At the PBE+D3(BJ) level, monoclinic ZnMg2Cl6 [C2/m] shows a volume of 21.8 Å³ per atom.

According to DFT (PBE), Sr2TiSnO6 [I4/m] has a theoretical band gap of 3.01 eV.

According to PW91, hexagonal MoHfN2 [P-6] has a formation energy of -1.27 eV per atom.

According to r2SCAN meta-GGA, NiAs-type platinum monobismuthide (remark: doubtful: it includes the strain energy of another functional's geometry) has a formation energy of -0.28 eV per atom.

At the r2SCAN+rVV10 level, FeLa2BiO6 [R-3] shows a magnetic moment of 0.50 μB per atom.

According to DFT (PBE), InAlPAs [Pmm2] (+2.4% biaxial strain in the (001) plane) has an energy relative to the unstrained cell of 8.111 meV/atom and a mean in-plane stress, positive in tension of 2.126 GPa.

According to SevenNet-l3i5 (machine-learned potential), Ga6AlP2As5 [Cm] has a lowest optical phonon at the zone centre (negative if imaginary) of 65.60 cm⁻¹.

According to PBE0, monoclinic GaInAs2 [Cm] (+1.6% [010] uniaxial strain) has a theoretical band gap of 1.32 eV. In the lab, Ga0.5In0.5As (alloy, F-43m) shows a band gap of 0.72 eV (polycrystal, 300 K, direct, n = 5e16 to 2.5e18 cm-3, photoconductivity).

At the HSE06@PBE level, orthorhombic HfSi2O6 [C222] (P = 8 GPa) shows a theoretical smallest direct gap of 6.943 eV.

According to AM05, half-Heusler FeNiSb (remark: not the ground state; without LO-TO splitting) has a highest zone-center phonon of 240 cm⁻¹.

According to r2SCAN meta-GGA, orthorhombic VLaKO4 [Pbcm] has a largest spin moment on one atom of 0.940 μB.

According to DFT (PBEsol), hexagonal Pt5Sr [P6/mmm] has a formation energy of -0.49 eV per atom.

According to PET-MAD-S 1.6 (machine-learned potential), ZrHfO4 [Cmmm] has a volume of 12.7 Å³ per atom.

According to DFT (PBEsol), trigonal Zr2N2S [P-3m1] (+2.4% equibiaxial strain in (11-20)) has a strain normal to the (11-20) plane of -1.936 %.

At the PET-OMat-S (machine-learned potential) level, orthorhombic Ni2GeSi [Pmc21] (-1% [010] uniaxial strain) shows a volume of 12.8 Å³ per atom.

According to PBE+D3(BJ), Janus SnSSe (+2.4% equibiaxial strain in (0001), other strain components zero) has a lowest optical phonon at the zone centre (negative if imaginary) of 137.8 cm⁻¹.

According to rev-vdW-DF2, hexagonal MoWSe2Te2 [P-6m2] (-2.4% equibiaxial strain in (0001)) (remark: without LO-TO splitting) has a highest zone-center phonon of 338 cm⁻¹.

According to PET-OMAD-S+D3(BJ) (machine-learned potential), monoclinic ZrHfCl8 [P2] has a volume of 25.5 Å³ per atom.

At the DFT (PBEsol) level, trigonal SnPdAg2 [P3m1] shows a formation energy of -0.05 eV per atom.

According to PW91, tetragonal SiIn [I-4m2] (P = 1 GPa) has a volume of 21.8 Å³ per atom.

At the non-SCC DFTB (tight binding) level, 4H-SiC [P63mc] (+2.4% biaxial strain in the (0001) plane) (remark: without LO-TO splitting) shows a highest zone-center phonon of 768 cm⁻¹. Experimentally, unstrained SiC (3-layer polytype, F-43m) has a highest zone-centre phonon of 795 cm⁻¹ (Raman).

At the r2SCAN meta-GGA level, zinc-blende SiGe shows a mean electronic relative permittivity of 12.95.

At the DFT (PBE) level, tetragonal Cd4AuRh [I422] shows a density of states within about 0.2 eV of the Fermi level of 0.216 states/eV per atom.

At the HSE03 level, rhombohedral NaAsSe2 [R-3m] shows a theoretical band gap of 1.15 eV. Experimentally, NaAsSe2 (Pc) has a band gap of 1.75 eV (powder, optical absorption edge).